{"formula": "ScInSi2O7", "sg": "No. 12", "case": "configurationally random alloy", "xc": "r2SCAN", "volume [Å³/atom]": 11.8}
{"formula": "Bi2Sb2GeTe7", "sg": "No. 164", "case": "configurationally random alloy", "xc": "r²SCAN+rVV10", "volume [Å³/atom]": 32.7}
{"formula": "Rh0.5Ni1.5Ge", "sg": "No. 62", "case": "configurationally random alloy", "xc": "r2SCAN", "volume [Å³/atom]": 12.3}
{"formula": "Cu2Hg0.5Mn0.5SiS4", "sg": "No. 31", "case": "configurationally random alloy", "xc": "r2SCAN", "volume [Å³/atom]": 18.8}
{"formula": "monoclinic Y2MoO6", "experimental value": "volume 12.70 Å³/atom (diffraction)", "xc": "r2SCAN", "volume [Å³/atom]": 12.8}
{"formula": "cubic MgCd3Se4", "sg": "No. 215", "xc": "r²SCAN+rVV10", "volume [Å³/atom]": 27.8}
{"formula": "InSb0.511As0.489", "sg": "No. 216", "case": "configurationally random alloy", "xc": "r²SCAN+rVV10", "volume [Å³/atom]": 31.3}
{"formula": "MnNi0.25Pd0.75", "sg": "No. 123", "case": "configurationally random alloy", "xc": "r2SCAN", "volume [Å³/atom]": 14.1}